TiMoN$_{2}$ in P-6m2, hexagonal by LAK → mean density of states in a window of roughly ±0.2 eV centred on E$_{F}$ 0.569 states/eV per atom, Fermi-surface average of v$_{F}$ 2.446 10⁵ m/s
C16 Zr$_{2}$Rh, -0.75% (001) biaxial strain by LDA → mean density of states in a window of roughly ±0.2 eV centred on E$_{F}$ 1.317 states/eV per atom
Pd4Se in P-421c, +1% uniaxial strain along [001] by rSCAN → mean density of states in a window of roughly ±0.2 eV centred on E$_{F}$ 0.463 states/eV per atom
TaCr$_{3}$VN$_{5}$ in Cm, monoclinic, uniaxial strain ∥ [010]: +1.2% by SCAN → mean density of states in a window of roughly ±0.2 eV centred on E$_{F}$ 0.717 states/eV per atom, E(ε) − E(0) 2.137 meV/atom, applied uniaxial stress (σ > 0 for tension) 6.589 GPa
W2MoN3 in P-6m2 by rSCAN → mean density of states in a window of roughly ±0.2 eV centred on E$_{F}$ 0.539 states/eV per atom
WTi3Si3Ge in Pm, +2.4% biaxial strain in the (001) plane by PBE → mean density of states in a window of roughly ±0.2 eV centred on E$_{F}$ 0.645 states/eV per atom, E(ε) − E(0) 9.964 meV/atom, direction-averaged in-plane stress σ$_{ip}$ (positive for tension) 3.776 GPa
CdZnO$_{2}$ in R-3m, rhombohedral by PBE (remark: doubtful) → mean density of states in a window of roughly ±0.2 eV centred on E$_{F}$ 0.018 states/eV per atom
LaNiC$_{2}$ in Amm2, orthorhombic by r²SCAN → mean density of states in a window of roughly ±0.2 eV centred on E$_{F}$ 0.474 states/eV per atom, Fermi-surface average of v$_{F}$ 3.070 10⁵ m/s
Hf3Cu4As2 in P-62m by WC → mean density of states in a window of roughly ±0.2 eV centred on E$_{F}$ 0.378 states/eV per atom
IrCoSi2 in Pmn21 by r²SCAN → mean density of states in a window of roughly ±0.2 eV centred on E$_{F}$ 0.370 states/eV per atom
bcc Ag by AM05 → mean density of states in a window of roughly ±0.2 eV centred on E$_{F}$ 0.280 states/eV per atom, Fermi-surface average of v$_{F}$ 13.69 10⁵ m/s, c$_{11}$ 108.5 GPa, c$_{12}$ 118.8 GPa, c$_{44}$ 70.13 GPa
NiAs-type CrSb, under an applied pressure of 5 GPa by LDA → mean density of states in a window of roughly ±0.2 eV centred on E$_{F}$ 0.708 states/eV per atom, spin polarisation in the vicinity of the Fermi level 23.59 %, largest single-site spin moment (m$_{max}$) 2.161 μ_B; vs measured: CrSb (P63/mmc) at ambient pressure: ordered moment = 2.5 μB (for Cr, 5 K, neutron powder diffraction)
Ca$_{2}$CdNiO$_{6}$ in P4/mmm, tetragonal, constrained to the Ca$_{2}$MnNiO$_{6}$ lattice by RPBE → mean density of states in a window of roughly ±0.2 eV centred on E$_{F}$ 0.659 states/eV per atom, spin polarisation in the vicinity of the Fermi level -59.12 %, largest single-site spin moment (m$_{max}$) 0.318 μ_B
CoNi$_{2}$Cu$_{3}$Sn$_{2}$ in Pm, monoclinic by r²SCAN → mean density of states in a window of roughly ±0.2 eV centred on E$_{F}$ 0.572 states/eV per atom
TaNbAsP in Imm2, -1.5% biaxial strain in the (001) plane by PBEsol (remark: doubtful: the average over energy may be far from the value at the Fermi level itself, and can even change the other way) → mean density of states in a window of roughly ±0.2 eV centred on E$_{F}$ 0.163 states/eV per atom
CaF2-type NiSi$_{2}$ by PBEsol → mean density of states in a window of roughly ±0.2 eV centred on E$_{F}$ 0.297 states/eV per atom, Fermi-surface average of v$_{F}$ 6.634 10⁵ m/s, polycrystalline shear modulus in the Voigt-Reuss-Hill approximation 54.58 GPa, modulus of elasticity (Hill average) 146.7 GPa, c$_{11}$ 202.1 GPa, c$_{12}$ 133.8 GPa
Ag$_{6}$ZnSn in Pmm2, orthorhombic, +2.4% (100) biaxial strain by AM05 → mean density of states in a window of roughly ±0.2 eV centred on E$_{F}$ 0.322 states/eV per atom
ZrTaSiGe in Pmm2, orthorhombic by PBE → mean density of states in a window of roughly ±0.2 eV centred on E$_{F}$ 0.452 states/eV per atom
In4GaBi5 in R3m, +1.5% biaxial strain in the (0001) plane by PBE (remark: doubtful) → mean density of states in a window of roughly ±0.2 eV centred on E$_{F}$ 0.141 states/eV per atom
PbSi3C2Ge2 in P3m1 by LDA → mean density of states in a window of roughly ±0.2 eV centred on E$_{F}$ 0.175 states/eV per atom
LuYTi$_{2}$O$_{6}$ in P4/mmm, tetragonal by AM05 → mean density of states in a window of roughly ±0.2 eV centred on E$_{F}$ 0.374 states/eV per atom
ZrTiSi$_{4}$ in F222, orthorhombic, uniaxial strain ∥ [010]: +1.6% by PBEsol → mean density of states in a window of roughly ±0.2 eV centred on E$_{F}$ 0.362 states/eV per atom
SrInTiO$_{4}$ in I4mm, tetragonal, under an applied pressure of 5 GPa by PBEsol → mean density of states in a window of roughly ±0.2 eV centred on E$_{F}$ 0.273 states/eV per atom
AgInTe$_{2}$ in R-3m, rhombohedral by LDA (VWN) → mean density of states in a window of roughly ±0.2 eV centred on E$_{F}$ 0.555 states/eV per atom, Fermi-surface average of v$_{F}$ 6.476 10⁵ m/s
hcp Y by PBE → mean density of states in a window of roughly ±0.2 eV centred on E$_{F}$ 1.987 states/eV per atom, Fermi-surface average of v$_{F}$ 2.692 10⁵ m/s
InAs in C2/m, monoclinic by PBEsol+D3(BJ) → mean density of states in a window of roughly ±0.2 eV centred on E$_{F}$ 0.518 states/eV per atom, Fermi-surface average of v$_{F}$ 10.63 10⁵ m/s
gamma-Nb$_{4}$N$_{3}$, -2.4% (001) biaxial strain by PBEsol → mean density of states in a window of roughly ±0.2 eV centred on E$_{F}$ 0.389 states/eV per atom, E(ε) − E(0) 33.72 meV/atom, direction-averaged in-plane stress σ$_{ip}$ (positive for tension) -20.28 GPa
LiMgGa$_{2}$Ge$_{2}$ in P3m1, trigonal, shear strain of +2.25% between the [0001] and [1-100] directions by PBEsol → mean density of states in a window of roughly ±0.2 eV centred on E$_{F}$ 0.290 states/eV per atom, E(ε) − E(0) 0.771 meV/atom, τ 0.617 GPa
WTiO4 in I-4m2, +1.2% shear strain between [100] and [001] by LDA → mean density of states in a window of roughly ±0.2 eV centred on E$_{F}$ 0.328 states/eV per atom
MoIr2B4 in Immm, on the lattice of MoCo2B4 by PBE → mean density of states in a window of roughly ±0.2 eV centred on E$_{F}$ 0.212 states/eV per atom
RhTe$_{2}$ in Pnnm, orthorhombic by SCAN → mean density of states in a window of roughly ±0.2 eV centred on E$_{F}$ 0.701 states/eV per atom
GeSSe in P-3m1, trigonal by PBE+D3(BJ) → mean density of states in a window of roughly ±0.2 eV centred on E$_{F}$ 0.201 states/eV per atom, polycrystalline shear modulus in the Voigt-Reuss-Hill approximation 21.00 GPa, modulus of elasticity (Hill average) 53.55 GPa, c$_{11}$ 124.1 GPa, c$_{12}$ 49.39 GPa, c$_{13}$ 15.44 GPa